## MgHgTe2 (P-4m2), -1% biaxial strain in the (001) plane
HSE06 hybrid DFT results
calculated band gap: 1.37 eV

## Hf3TiO8 (C2/m), -0.8% biaxial strain in the (001) plane
RS-DDH results
calculated smallest direct gap: 4.551 eV

## Ba2PdPtH8 (C2/m)
r2SCAN meta-GGA results
volume: 14.3 Å³/atom

## LaY4Si2O12 (C2/m)
r2SCAN meta-GGA results
density: 5.163 g/cm³
mean distance to the nearest neighbour: 2.015 Å
lattice constant a: 12.26 Å
lattice constant b: 5.587 Å
lattice constant c: 7.292 Å
β of the conventional cell: 106.9 °

## strontium peroxide (C2/c)
DD-RSH-CAM results
calculated smallest direct gap: 7.758 eV

## La4Mg3Ga (R-3m), at 3 GPa
HISS results
lowest optical phonon at the zone centre (negative if imaginary): 68.38 cm⁻¹

## Tl2H2I3Br (Fmm2), +1% biaxial strain in the (001) plane, other dimensions held
PET-MAD-S 1.6 (machine-learned potential) results
lowest optical phonon at the zone centre (negative if imaginary): 16.77 cm⁻¹

## SrCdSi (I-4m2)
rev-vdW-DF2 results
density of states within about 0.2 eV of the Fermi level: 0.544 states/eV per atom

## CuPN2 (I-42d), -2.4% biaxial strain in the (110) plane
PET-OMat-S+D3(BJ) (machine-learned potential) results
volume: 9.2 Å³/atom

## Ti2Sn (P6_3/mmc)
r2SCAN+D3(BJ) results
volume: 17.8 Å³/atom
measured: volume = 17.81 Å³/atom (diffraction)

## CsKO2Cl (Cm)
SevenNet-0 (machine-learned potential) results
volume: 29.0 Å³/atom

## Hg3Te2F2 (I2_13)
HSE06 hybrid DFT results
calculated band gap: 2.04 eV

## ScBiSbInO6 (R3), at 2 GPa
GGA-PBEsol results
remark: without LO-TO splitting
top optical phonon: 651 cm-1

## SrRuZn (P-6m2)
AM05 results
volume: 22.0 Å³/atom

## 1T-zirconium ditelluride (P-3m1), +3% uniaxial strain along [11-20]
BEEF-vdW results
volume: 32.6 Å³/atom

## Si2CGe (P-4m2)
PET-MAD-S 1.6 (machine-learned potential) results
volume: 15.0 Å³/atom